Calculated properties

According to r2SCAN+rVV10, tetragonal Bi (bismuth) (space group I4/mcm, tetragonal) has an average volume per atom of 32.1 Å³ per atom. In experiments on Bi (R-3m), the volume is 34.99 Å³/atom (4 K, diffraction). At the r2SCAN+rVV10 level, orthorhombic PbSnTe2 (space group Pmc21, orthorhombic) shows an average volume per atom of 33.0 Å³ per atom. According to r²SCAN, orthorhombic Ba2CuReO6 (space group Imm2, orthorhombic) (spin-paired calculation) has an average volume per atom of 13.8 Å³ per atom. According to GGA-PBE, monoclinic PbI2 (lead(II) iodide) (space group C2/m, monoclinic) has an average volume per atom of 54.2 Å³ per atom. In experiments on PbI2 (R-3m), the volume is 41.84 Å³/atom (diffraction). According to r²SCAN, orthorhombic Al3PSe3 (space group Amm2, orthorhombic) has an average volume per atom of 23.4 Å³ per atom. At the r²SCAN level, AlB2-type zirconium diboride (space group P6/mmm, hexagonal) shows an average volume per atom of 10.3 Å³ per atom. When ZrB2 (P6/mmm) is measured, the volume is 10.18 Å³/atom (diffraction). According to r²SCAN, tetragonal K3SbO4 (space group I-42m, tetragonal) has an average volume per atom of 20.2 Å³ per atom. According to r2SCAN+rVV10, orthorhombic K2PdO2 (space group Immm, orthorhombic) has an average volume per atom of 15.8 Å³ per atom. At the GGA-PBE level, tetragonal ZrTiGe (space group I4/mmm, tetragonal) shows an average volume per atom of 18.2 Å³ per atom. According to r²SCAN, monoclinic Zr2NiP (space group P21/m, monoclinic) has an average volume per atom of 16.7 Å³ per atom. According to r²SCAN, monoclinic RbLi2YF6 (space group P21/m, monoclinic) has an average volume per atom of 12.4 Å³ per atom. According to r2SCAN+U, CaWO4 (space group P2/c) has an average volume per atom of 12.8 Å³ per atom. In the lab, CaWO4 (I41/a) shows a volume of 13.03 Å³/atom (diffraction).